Simulation summary

| Compound | Symmetry | Case | Theory | Remark | Result | experimental value |
|---|---|---|---|---|---|---|
| CdTe<sub>2</sub>Zn | R3m | - | GW (G₀W₀@PBE) | - | calculated minimum vertical band gap 1.607 eV | - |
| GaBAs2 | R3m | - | PET-OMAD-S (machine-learned potential) | - | mean atomic volume 18.0 Å³/atom | - |
| MoRu | P-3m1 | - | PBE | - | E<sub>f</sub> 0.12 eV/atom | - |
| VMo4 | Fmmm | -4.5% uniaxial strain along [100], other dimensions held | vdW-DF-cx | - | calculated bandgap 0.00 eV | - |
| LaSi<sub>2</sub>Zn<sub>3</sub> | P6/mmm | - | PBEsol | - | density of states within about 0.2 eV of the Fermi energy 0.446 states/eV per atom | - |
| Hf<sub>2</sub>O<sub>8</sub>TiZr | R3m | at 8 gigapascals | r2SCAN | - | calculated bandgap 2.40 eV | - |
| Cu<sub>5</sub>Ni | P-3m1 | - | PBE | - | density of states within about 0.2 eV of the Fermi energy 0.439 states/eV per atom | - |
| GeSi7 | P-43m | -3.6% biaxial strain in the (001) plane, other dimensions held | PBE | - | elastic strain energy 37.07 meV/atom; mean in-plane normal stress in the tension-positive convention -8.500 GPa | - |
| CMoNZr | P3m1 | strained +3% in shear between [0001] and [11-20] | PBEsol | - | average distance from each atom to its closest neighbor 2.190 angstrom; minimum distance from Zr to its nearest neighbors 2.273 angstrom; longest Zr bond length in the first coordination shell 2.389 angstrom | - |
| hexagonal-diamond germanium | - | -0.75% [11-20] uniaxial strain | PBEsol | - | average strain perpendicular to the loading direction 0.136 % | - |
| Cr<sub>6</sub>GaPb | Pm-3 | - | MACE-MPA-0 (machine-learned potential) | - | mean atomic volume 13.5 Å³/atom | - |
| Pb<sub>3</sub>S<sub>4</sub>Zn | R-3m | - | PBE+D3(BJ) | - | E<sub>f</sub> -0.61 eV/atom | - |
| AlCu | R-3m | - | PBEsol | - | second-order elastic constant C<sub>13</sub> 71.87 GPa; second-order elastic constant C<sub>33</sub> 276.7 GPa; second-order elastic constant C<sub>44</sub> 52.95 GPa; Poisson's ratio (Hill) 0.333; speed of sound (longitudinal, polycrystalline) 5.667 km s⁻¹; isotropic aggregate V<sub>S</sub> 2.838 km s⁻¹ | - |
| In2GaAlSe6 | - | freestanding sheet, in-plane strain: +6%, biaxial | PBE | - | E<sub>vac</sub> − E<sub>CBM</sub> 4.67 eV | - |
| Co<sub>3</sub>NiSi<sub>4</sub> | R3 | - | PBE | - | E<sub>f</sub> -0.57 eV/atom | - |
| AlO<sub>6</sub>Sc<sub>2</sub>Y | P-6m2 | - | r2SCAN | doubtful | harmonic mean of the directional hole effective masses 2.874 m0 | - |
| WC-type vanadium(III) nitride | P-6m2 | - | GFN1-xTB (tight binding) | - | mean atomic volume 7.8 Å³/atom | VN (Fm-3m): volume = 8.82 Å³/atom (293 K, diffraction) |
| Ga2AlP3 | Imm2 | - | PBE | - | lattice constant a 3.895 angstrom; lattice parameter b 11.68 angstrom; lattice parameter c 5.504 angstrom; density ρ 3.439 g/cc; average distance from each atom to its closest neighbor 2.382 angstrom | - |
| ReWS3Se | No. 156 | - | PBE+D3(BJ) | - | mean atomic volume 17.6 Å³/atom | - |
| Ga<sub>4</sub>S<sub>2</sub>SeTe | - | two-dimensional crystal, biaxial in-plane strain ε = +4% | r2SCAN | - | average distance from each atom to its closest neighbor 2.466 angstrom; thickness excluding van der Waals radii 4.703 angstrom; minimum distance from Ga to its nearest neighbors 2.433 angstrom; longest Ga bond length in the first coordination shell 2.659 angstrom | - |
| Bi<sub>2</sub>Ni<sub>3</sub>Sn<sub>2</sub> | Cm | at 9 gigapascals | LDA | - | density of states within about 0.2 eV of the Fermi energy 0.396 states/eV per atom | - |
| layered lithium cobalt dioxide | R-3m | -1.5% biaxial strain in (11-20), no Poisson relaxation | PET-MAD-S 1.6 (machine-learned potential) | - | lowest ω<sub>opt</sub>(Γ) (< 0 if imaginary) 253.0 cm⁻¹ | - |
| WMoS2Se2 | Cm | - | GW (G₀W₀@PBE) | - | calculated bandgap 1.12 eV | WMoS2Se2 (alloy, P63/mmc): optical gap = 1.74 eV (nanostructure, UV-Vis absorbance) |
| CdCu<sub>5</sub>O<sub>6</sub>V | Cc | - | r2SCAN | - | magnetization M 0.00 μB/atom | - |
| Al<sub>3</sub>BN<sub>4</sub> | P3m1 | at 4 gigapascals | HSE06@PBE | - | calculated bandgap 5.97 eV | - |
| CaZn<sub>2</sub> | Imma | at 1 gigapascals | PBEsol | - | mean atomic volume 19.7 Å³/atom | - |
| NbO<sub>5</sub>Ta | Pm | - | r2SCAN | doubtful | effective mass of electrons 0.58 m0 | - |
| Al<sub>3</sub>C<sub>3</sub>Sc | P6<sub>3</sub>/mmc | - | HSE06 | - | calculated bandgap 0.75 eV | - |
| wurtzite aluminium nitride | - | - | PBE | - | mean electronic dielectric constant ε<sub>∞</sub> 4.474 | electronic permittivity = 4.6 |
| Co<sub>9</sub>Ta<sub>2</sub>Ti | P4/mmm | - | PBEsol | - | lattice constant a 3.570 angstrom; lattice parameter c 10.68 angstrom; density ρ 11.47 g/cc; average distance from each atom to its closest neighbor 2.508 angstrom; minimum distance from Ta to its nearest neighbors 2.524 angstrom; longest Ta bond length in the first coordination shell 2.543 angstrom | - |
| Cu3TaSe4 | P-43m | - | PBEsol | without LO-TO splitting | ω<sub>max</sub>(Γ) 279 cm⁻¹ | - |
| ClCrSb | P3m1 | - | rev-vdW-DF2 | not the ground state | magnetization M 1.19 μB/atom | - |